Simulation summary

α-BiFeO$_{3}$
functional: PBE
cell volume per atom: 12.8 Å^3/atom
expt.: volume = 12.46 Å³/atom (298 K, diffraction)